| compound | symmetry | functional | volume [Å³ per atom] | experimental value |
|---|---|---|---|---|
| Ag | - | DFT (LDA) | 16.1 | volume = 16.87 Å³/atom (diffraction) |
| alpha-Ti | - | EAM (force field) | 17.7 | volume = 17.66 Å³/atom (diffraction) |
| ordered Cs0.5Rb0.5F | P4/mmm | PET-MAD-S 1.6 (machine-learned potential) | 24.9 | - |
| BrCs3I2 | Cmmm | MACE-MPA-0+D3(BJ) (machine-learned potential) | 44.9 | - |
| ordered Sn0.5Si0.5O2 | Pmn2_1 | DFT-PBEsol | 10.0 | - |
| MgO | - | DFT-r2SCAN | 9.2 | volume = 9.35 Å³/atom (300 K, diffraction) |
| 3R-S2W | R3m | PBE+D3(BJ) | 17.4 | volume = 17.74 Å³/atom (diffraction) |
| CNTi2 | R-3m | DFT-PBE | 9.9 | - |